Computed values

crystal	symmetry	system	experiment	theory	remark	result
Cs4Sn2BrCl3I4	C2/m, monoclinic	-	-	TM	doubtful: it includes the strain energy of another functional's geometry	E_f -1.54 eV atom⁻¹
MgNi4O8	R-3m, rhombohedral	O-site Se (3-fold site), 1/16 substitution	-	DFT (PBEsol)	not the ground state	substitutional energy 1.35 eV
NaBa4B3N6	Im-3m, cubic	neutral Ba interstitial, 28-atom supercell, elemental reference states	-	PBEsol+D3(BJ)	doubtful: it includes the strain energy of another functional's geometry	E_form 3.78 eV
Y2IrNi	Fm-3m, cubic	-	-	MACE-MPA-0 (machine-learned potential)	-	E_f -0.62 eV atom⁻¹
LiBeSb	Cmc21, orthorhombic	Li-site Hg, 1/8 substitution	-	r2SCAN meta-GGA	-	unit-cell parameter a 4.217 Å; cell parameter along the b axis 7.308 Å; unit-cell edge length c 6.865 Å; avg. dopant–NN distance (14 neighbors) 3.102 Å; relative variation of the volume per atom 4.153 %
Ta2VNi6Zn3	Cmmm, orthorhombic	-	-	r2SCAN meta-GGA	-	E_f -0.23 eV atom⁻¹
Cd5Se3Te2	Cm, monoclinic	-	CdSe0.6Te0.4 (hexagonal, P63mc): band gap 1.55 eV (film, optical absorption)	TASK	-	theoretical width of the largest electronic gap close to E_F 1.398 eV; theoretical energy gap between occupied and unoccupied states 1.398 eV
Co2Ni2Ge3Si5	Cm, monoclinic	Co-site Fe (next to 4 Ge and 4 Si), with 25% iron	-	HSE12	-	mean density of states in a window of roughly ±0.4 eV centred on E_F 0.186 states/eV per atom
NaLiMn2Cl6	R3	-	-	SevenNet-0 (machine-learned potential)	-	E_f -1.44 eV atom⁻¹
ZrFe6P4	P-6m2, hexagonal	-	-	WC	-	mean density of states in a window of roughly ±0.4 eV centred on E_F 0.707 states/eV per atom
Mg3SSe2 (010)	Cc, monoclinic	6.2 Å thick	-	N12-SX	doubtful: it includes the strain energy of another functional's geometry	surface energy σ 0.56 J/m^2
VCrMoMn3	I4/mmm, tetragonal	-	-	SevenNet-l3i5 (machine-learned potential)	-	B_0 238 GPa
InSnSe3	P-1, triclinic	-	-	DFT (PBEsol)	-	B_0 25 GPa
Ba3Gd4O9	R3, rhombohedral	neutral Gd vacancy (site 3 of 4), 32-atom supercell	-	DFT (PBEsol)	-	total spin moment per cell 46 μB; maximum local spin moment 6.835 μB
Sc3Pt2	-	(10-10) film, about 12 Å thick, with Ni for the outermost Pt	-	r2SCAN meta-GGA	-	vacuum work function 3.64 eV
BaAu2Sn	R-3m	-	-	r2SCAN+SOC	-	mean density of states in a window of roughly ±0.2 eV centred on E_F 0.408 states/eV per atom; mean magnitude of the group velocity on the Fermi surface 7.256 10⁵ m/s
K2CdGeO4 (100)	I-4, tetragonal	5.9 Å thick	-	vdW-DF2	-	EA 2.80 eV
FePO4	P-1	-	FePO4 (Pnma): ordered moment 4.15 μB (for Fe, at 2 K, by neutron diffraction, on a powder)	HSE06 hybrid DFT	-	theoretical width of the largest electronic gap close to E_F 4.116 eV; theoretical energy gap between occupied and unoccupied states 4.116 eV; maximum local spin moment 4.097 μB
BaSn2F5I	Pmma, orthorhombic	F-site Cl (site 3 of 3), 1/20 substitution	-	GAM	doubtful: it includes the strain energy of another functional's geometry	substitutional energy 2.49 eV
GeBi4STe6	P-3m1, trigonal	Bi-site Sn (next to 6 Te), 1/12 substitution	-	r2SCAN+rVV10	-	theoretical width of the largest electronic gap close to E_F 0.427 eV; theoretical energy gap between occupied and unoccupied states 0.000 eV
ScZrTe (100)	P4/nmm, tetragonal	12.2 Å thick	-	r2SCAN+SOC	doubtful: it includes the strain energy of another functional's geometry	surface energy σ 1.09 J/m^2
MgHf4In5 (101)	P4/mmm, tetragonal	6.1 Å thick	-	DFT (PBEsol)	-	theoretical E_gap 0.00 eV
CoCrAs2 (010)	Pmn21, orthorhombic	10.7 Å thick	-	MACE-MPA-0 (machine-learned potential)	-	surface energy σ 1.50 J/m^2
Ge	P43212	Pd substituting for Ge (site 1 of 2), 1 in 48	-	DFT-LDA	-	theoretical energy gap between occupied and unoccupied states 0.000 eV